Calculated properties

| crystal | space group | case | functional | remark | result | experiment |
|---|---|---|---|---|---|---|
| ScPtNi2 | P4/mmm | under 10 GPa | DFT-HSE06 | - | atomic volume 13.1 A^3/atom | - |
| stannite Cu2CdGeS4 | - | - | PET-MAD-S 1.6 (machine-learned potential) | - | atomic volume 19.8 A^3/atom | Cu2CdGeS4 (Pmn21): volume = 19.85 Å³/atom (diffraction) |
| Sr3OS2 | P-3m1 | - | DFT-r2SCAN | - | atomic volume 23.8 A^3/atom | - |
| Hf3TaN4 | P4/mmm | - | DFT-HSE06 | - | ΔHf -1.55 eV per atom | - |
| La3CoSn | Pm-3m | -1.6% (111) biaxial strain | DFT-r2SCAN | - | atomic volume 28.8 A^3/atom | - |
| Cd4ZnSTe4 | Cm | - | MACE-MPA-0 (machine-learned potential) | - | B0 39 GPa | - |
| CaMnF6 | R-3m | on the lattice of SrMnF6 | DFT-r2SCAN | without LO-TO splitting | ω_max(Γ) 614 cm⁻¹ | - |
| Ti6Ge2Si | P-62m | - | MACE-MPA-0 (machine-learned potential) | without LO-TO splitting | ω_max(Γ) 434 cm⁻¹ | - |
| BaAlSiN3 | P21 | - | r²SCAN+rVV10 | - | CBM effective mass 0.54 m_e | - |
| V6CN2 | P312 | - | r²SCAN+SOC | - | density of states N(E) averaged over approximately EF ± 0.2 eV 0.466 states/eV per atom | - |
| AuNCO | Cmcm | - | rVV10 | - | lowest zone-center optical phonon frequency (negative if imaginary) 26.60 cm⁻¹ | - |
| C2CuN2S2 | P2_1/c | - | rVV10 | without LO-TO splitting | ω_max(Γ) 2082 cm⁻¹ | - |
| NbRu7 | Cmm2 | - | DFT-HSE06 | - | density of states N(E) averaged over approximately EF ± 0.2 eV 0.646 states/eV per atom | - |
| K2Ba2BiSb | P-4m2 | - | vdW-DF3-opt2 | - | calculated direct band gap 0.824 eV | - |
| Sc4AsSe3 | Cmmm | - | vdW-DF2 | - | Debye temperature derived from elastic moduli 349.6 K | - |
| RuCuZnSn | F-43m | - | DFT-r2SCAN | doubtful: differences from other cells or methods may come from unequal k-meshes, smearings or other settings | lowest zone-center optical phonon frequency (negative if imaginary) 118.2 cm⁻¹ | - |
| LaNbO4 | I41/a | +1.5% uniaxial strain along [001] | GW (G0W0 from HSE06) | - | calculated direct band gap 6.611 eV | LaNbO4 (C2/c): optical gap = 4.35 eV (from a fit that allows for excitons, at an unstated temperature, by diffuse reflectance, on a powder) |
| ZrOHI | R-3m | constrained to the ThOHI lattice | r²SCAN+rVV10 | - | calculated direct band gap 2.799 eV | - |
| W3MoS2Se6 | P3m1 | +1.5% biaxial strain in the (0001) plane | GFN1-xTB (tight binding) | doubtful: it relaxed to a cell whose proportions differ from the given one's by over 8%; without LO-TO splitting | ω_max(Γ) 425 cm⁻¹ | - |
| Zn4Si3GeN8 | P1 | - | DFT-PBEsol | - | mean electronic dielectric constant ε∞ 5.372; static refractive index n(0) averaged over directions 2.318 | - |
| H2Ba2SOI2 | Cm | - | vdW-DF2 | - | Debye temperature derived from elastic moduli 146.3 K | - |
| Li2SnF6 | P-31m | on the lattice of Li2PbF6 | DFT-PBEsol | - | lowest zone-center optical phonon frequency (negative if imaginary) 155.7 cm⁻¹; mean electronic dielectric constant ε∞ 2.250; static refractive index n(0) averaged over directions 1.500; birefringence (ne − no) 0.008 | - |
| Ba2Zn | I4/mcm | - | DFT-HSE06 | - | ΔHf -0.06 eV per atom | - |
| LaCuSb | P-6m2 | - | DFT-PBEsol | - | polycrystalline transverse sound velocity 2.637 km s⁻¹; Debye temperature derived from elastic moduli 302.1 K | - |